We ran r2SCAN50 on CrYF$_{6}$ in R$\bar{3}$, #148 and found that its volume is 16.5 Å³ per atom. We ran HSE06 hybrid DFT on Tl$_{2}$MgSiSe$_{4}$ in I$\bar{4}$2m, #121 and found that its volume is 27.3 Å³ per atom. We ran PET-OMAD-S (machine-learned potential) on GaAlNSb in R3m and found that its volume is 17.6 Å³ per atom. We ran CHGNet 0.3.0 (machine-learned potential) on MoS$_{3}$ in Imma, #74 (ε$_{biax}$ = +1% in the (001) plane) and found that its volume is 19.3 Å³ per atom. When Al$_{6}$P$_{5}$As in C222, #21 (at 2 GPa) is calculated with DFT (PBEsol), the volume is 20.4 Å³ per atom. When Cu$_{3}$Pd$_{2}$NiP$_{6}$ in R$\bar{3}$, #148 is calculated with HSE06 hybrid DFT, the volume is 14.6 Å³ per atom. We ran HSE06 hybrid DFT on GaPd$_{2}$AlSr in I$\bar{4}$m2, #119 and found that its volume is 20.4 Å³ per atom. When ordered Cd$_{0.5}$Zn$_{0.5}$S in R3m, #160 is calculated with MACE-MPA-0 (machine-learned potential), the volume is 23.1 Å³ per atom. We ran AM05 on KNaTe in F$\bar{4}$3m, #216 and found that its volume is 39.5 Å³ per atom. In experiments on KNaTe (Pnma), the volume is 33.78 Å³/atom (diffraction). When VPd3 in Fmmm is calculated with MACE-MPA-0 (machine-learned potential), the volume is 14.8 Å³ per atom. Experiment gives VPd3 (I4/mmm) a volume of 14.34 Å³/atom (diffraction). When InZnSc$_{2}$ in Fm$\bar{3}$m, #225 is calculated with BEEF-vdW, the volume is 21.0 Å³ per atom. We ran CHGNet 0.3.0 (machine-learned potential) on FeSi-type RuSi in P2$_{1}$3, #198 (+1.5% uniaxial deformation along [001]) and found that its volume is 13.1 Å³ per atom.